InO3Y (space group Pnma, orthorhombic)
functional: r2SCAN+D3(BJ)-ATM
V/N: 12.8 Å³ per atom
expt.: InO3Y (P63cm): volume = 13.86 Å³/atom (diffraction)

AuLaS3 (space group P2_1/m, monoclinic)
functional: PBEsol
average electron effective mass: 0.50 m0